Calculated properties

Crystal; Space group; Method; Theoretical E_g^dir [eV]; measured
GaAlO3 (gallium aluminum oxide); #160; PBE+D3(BJ); 1.977; GaAlO3 (alloy, R-3c): band gap 6.45 eV (film, XPS energy-loss onset)